First-principles data

| Compound | Symmetry | Case | Method | Calculated band gap [eV] | observed |
|---|---|---|---|---|---|
| beta-tin | - | ε_biax = +2.4% in the (100) plane | PBEsol+SOC | 0.00 | unstrained Sn (I41/amd): band gap = 0 eV (a metal, no gap) |
| trigonal Al2AsBP2 | P3m1 | ε_biax = -1% in the (10-10) plane | HSEsol | 1.59 | - |
| tetragonal Fe5Li | P4/mmm | - | HSE06 hybrid DFT | 0.00 | - |
| cubic Ag2MgZn | Fm-3m | - | DFT (PBEsol) | 0.00 | - |